{"compound": "rock-salt AgBr", "space_group": "Fm-3m", "method": "SCAN", "calculated electronic band gap [eV]": 1.17, "experiment": "band gap = 2.5 eV (powder, UV-vis diffuse reflectance)"}
{"compound": "GeSi11", "space_group": "P3m1, trigonal", "method": "PBEsol", "calculated electronic band gap [eV]": 0.25}
{"compound": "InTi2N MAX phase", "system": "pressure: 12 GPa", "method": "PW91", "calculated electronic band gap [eV]": 0.00, "experiment": "InTi2N (Cr2AlC type, P63/mmc) at ambient pressure: band gap = 0 eV (a metal, no gap)"}
{"compound": "AlIn2As3", "space_group": "P3m1, trigonal", "method": "HSE03", "calculated electronic band gap [eV]": 0.87}
{"compound": "GaScYN3", "space_group": "Pmmm, orthorhombic", "method": "PBE", "calculated electronic band gap [eV]": 0.89}
{"compound": "ordered YSc0.5In0.5N2", "space_group": "P2/m, monoclinic", "system": "(010) biaxial strain, ε = -1.5%", "method": "revPBE", "calculated electronic band gap [eV]": 0.75}
{"compound": "ZnSiN2", "space_group": "R3m, rhombohedral", "system": "cell parameters taken from ZnGeN2", "method": "PBE", "remark": "doubtful: the gap is so narrow that the bands may be crossed or inverted", "calculated electronic band gap [eV]": 0.14}
{"compound": "cubic CdF2", "method": "LDA", "calculated electronic band gap [eV]": 2.79, "experiment": "band gap = 8.0 eV (approximate value)"}
{"compound": "vacancy-ordered double perovskite Cs2SnCl6", "space_group": "Fm-3m", "method": "r²SCANh", "calculated electronic band gap [eV]": 3.96, "experiment": "band gap = 3.9 eV (vacancy-ordered double perovskite)"}
{"compound": "AgLiCl2", "space_group": "R-3m, rhombohedral", "method": "PBE+D3", "calculated electronic band gap [eV]": 2.80}
{"compound": "ordered Ga0.25Al0.75Sb0.5As0.5", "space_group": "Pm, monoclinic", "system": "uniaxially strained by +1% along [010]", "method": "HSE06@PBE", "calculated electronic band gap [eV]": 0.98}
{"compound": "GaH2F", "space_group": "P4/mmm", "method": "HSE06", "calculated electronic band gap [eV]": 0.00}